{"formula": "rock-salt HfC", "sg": "Fm-3m", "xc": "DFT (PBE)", "average DOS within approximately ±0.2 eV of the Fermi level [states/eV per atom]": 0.140, "Voigt–Reuss–Hill shear modulus [GPa]": 182.8, "E_VRH [GPa]": 437.9, "C11 [GPa]": 515.7, "C12 [GPa]": 104.3, "C44 [GPa]": 169.0, "measured": "shear modulus = 182 GPa (NaCl type, 298 K, sample density 11.94 g/cm3, not fully dense), Young's modulus = 424.4 GPa (NaCl type, 298 K, sample density 11.94 g/cm3, not fully dense), C11 = 500 GPa, C12 = 114 GPa (B1 NaCl, 298 K), C44 = 180 GPa"}